Calculated properties

α-Li3N
functional: r²SCAN0
calculated least direct gap: 3.22 eV

CsSnI3 (Pnma)
functional: r²SCAN0
remark: it relaxed far from the starting structure
calculated least direct gap: 1.77 eV

Ba2YInSe5 (Cmc21), r2SCAN+rVV10 optimized structure
functional: DD-r²SCANH with spin-orbit coupling
calculated least direct gap: 2.37 eV
experimental value: band gap 2.31 eV (powder, diffuse reflectance)

Ag2GeS3 (Cmc21)
functional: revPBE+D3
calculated least direct gap: 0.81 eV
experimental value: smallest direct gap 2.13 eV (powder, UV-vis diffuse reflectance)